How well do first-principles methods describe Ca2H3Br (P-3m1)?

### Lattice constant c
| source | value | notes |
|---|---|---|
| DFT-r2SCAN | 6.855 Å | calculated |
| DFT-HSE06 | 6.877 Å | calculated |
| expt. | 6.97 Å | cell quoted from ICSD entry 420928 |

### Lattice constant a
| source | value | notes |
|---|---|---|
| DFT-HSE06 | 3.903 Å | calculated |
| DFT-r2SCAN | 3.894 Å | calculated |
| expt. | 3.914 Å | cell quoted from ICSD entry 420928 |